Compound & Space group & Case & Method & Volume [A^3/atom] & experimental value \\
\hline
orthorhombic Y12Fe2Ni2GaPb & Immm & - & r²SCAN & 25.7 & - \\
triclinic Hf2GeO2 & P-1 & - & r²SCAN & 14.3 & - \\
hexagonal NbMoMn3P5 & P6_3mc & - & r2SCAN+rVV10 & 14.2 & - \\
orthorhombic Ni3GaP3 & Imm2 & - & r2SCAN+rVV10 & 15.0 & - \\
Cs9TaAs8I6 & P4 & - & r2SCAN+rVV10 & 43.8 & - \\
Y2TiO5 & P21/c & - & r²SCAN & 12.3 & - \\
hexagonal ThMn3Au2 & P6/mmm & - & r²SCAN & 19.5 & - \\
monoclinic LaBiS3 & P2_1/m & - & r2SCAN+rVV10 & 26.0 & - \\
monoclinic Ti3WO8 & Pm & - & r2SCAN+U & 10.8 & - \\
monoclinic Cu3ZrO5 & P2/c & - & r²SCAN & 11.1 & - \\
monoclinic BiPd2ZrS6 & P2/m & - & r2SCAN+rVV10 & 21.3 & - \\
monoclinic Hg2ZnO3 & Pc & - & r2SCAN+rVV10 & 14.5 & - \\
NiAs-type VTe & - & - & HSE06+D3 & 21.6 & volume 20.61 Å³/atom (diffraction) \\
monoclinic Bi2Si2O5 & C2 & no spin & r2SCAN+U+rVV10 & 18.7 & - \\
orthorhombic Ti3SiO6 & P2_12_12_1 & - & r2SCAN+U & 11.3 & - \\
monoclinic CaAl2HfO6 & P2_1/m & - & r²SCAN & 9.8 & - \\